Compound & Space group & System & expt. & Functional & Remark & top zone-centre optical mode [cm⁻¹] \\
\hline
YScCu$_{2}$ & No. 225 & - & - & PET-OMat-S (machine-learned potential) & without LO-TO splitting & 193 \\
alpha-quartz silicon dioxide & - & under 3 GPa pressure & SiO2 (P3221) at ambient pressure: highest zone-centre phonon 1157 cm⁻¹ (1.5 K, infrared reflectivity fit) & r2SCAN & without LO-TO splitting & 1159 \\